First-principles data

Crystal	Space group	Case	Functional	Result	measured
spinel Ga2MgO4	Fd-3m	V_Mg⁰, 28-atom simulation cell	PBEsol	calculated largest energy gap near the Fermi level 2.841 eV; calculated E_LUMO − E_HOMO 0.117 eV	-
willemite-II N4Si3	I-43d	C_N, sublattice concentration 1/16	HSE06@PBE	calculated largest energy gap near the Fermi level 2.400 eV; calculated E_LUMO − E_HOMO 2.256 eV; total spin moment per cell 1 μB; largest local magnetic moment (spin contribution) 0.221 μB	undoped N4Si3 (amorphous): band gap 5.0 eV (approximate value)
α-quartz O2Si	P3_121	Li_i⁰, 27-atom simulation cell	PBE+D4	calculated largest energy gap near the Fermi level 5.564 eV; calculated E_LUMO − E_HOMO 0.000 eV	undoped O2Si (α-quartz, P3121): band gap 8.9 eV
CdI2-type HfS2	-	at a (0001) biaxial strain of +3%	r2SCAN+rVV10	calculated largest energy gap near the Fermi level 1.359 eV; calculated E_LUMO − E_HOMO 1.359 eV	unstrained HfS2 (1T layered, P-3m1): band gap 2.0 eV
BiSbTe3	-	Hg substituting for Sb in a sheet, 1 in 4	PBEsol+D3	calculated largest energy gap near the Fermi level 0.745 eV; calculated E_LUMO − E_HOMO 0.000 eV	-
N2SiZn	R3m	Ga_Zn, +0.8% biaxial strain in the (0001) plane (indexed on the ordered cell), 1 in 7	PBE+D4	calculated largest energy gap near the Fermi level 0.826 eV; calculated E_LUMO − E_HOMO 0.000 eV	-
Al2Ga3InN6	P3m1	C_N (next to 1 Ga and 3 In), with 4.17% carbon	rSCAN	calculated largest energy gap near the Fermi level 0.784 eV; calculated E_LUMO − E_HOMO 0.000 eV	-
AlCu2InO4	Pnnm	-	HSE06+D3(BJ)	calculated largest energy gap near the Fermi level 2.427 eV; calculated E_LUMO − E_HOMO 2.427 eV	-